When the (001) face of distrontium cuprate [Immm, orthorhombic] (19.1 Å film) is calculated with GGA-PBE, the computed bandgap is 0.0 eV. In experiments on bulk Sr2CuO3 (single-chain cuprate, Immm), the band gap is 1.5 eV.
When the (010) face of SrZrGaSb [Amm2, orthorhombic] (6.3 Å film) is calculated with GGA-PBE, the avg. NN distance rNN is 2.814 Å, the z_max − z_min of the slab's atomic positions is 5.114 Å and the min. internuclear distance is 2.649 Å.
We ran PBE+rVV10L on the (11-20) face of CaZrSb₂ [R-3m, rhombohedral] (8.4 Å film) and found that its ionization potential (IP) is 4.1 eV.
We ran HSE06 on an ultrathin sheet of ZnCoBr₄ and found that its maximum local spin moment is 2.632 Bohr magnetons.
When the (001) face of Rh₃Te₄ [C2/m, monoclinic] (11.8 Å film) is calculated with AM05 (remark: doubtful: it includes the strain energy of another functional's geometry), the surface energy is 1.1 J/m².
We ran GGA-PBEsol on the (010) face of ordered Sn₀.₅Ge₀.₅Se₀.₅Te₀.₅ [Cm, monoclinic] (6.3 Å film) and found that its ionization potential (IP) is 4.6 eV.
We ran r²SCAN on Ta₄WC₅ [C2/m, monoclinic] (remark: doubtful: the k-mesh, or the interpolation on it, may be too coarse) and found that its lattice parameter along the a axis is 5.444 Å and its cell parameter along the b axis is 3.146 Å.
We ran MS2 on ordered Al₁.₅Ga₀.₅O₃ [R3, rhombohedral] (remark: doubtful: it includes the strain energy of another functional's geometry) and found that its ΔHf is -2.8 eV atom⁻¹.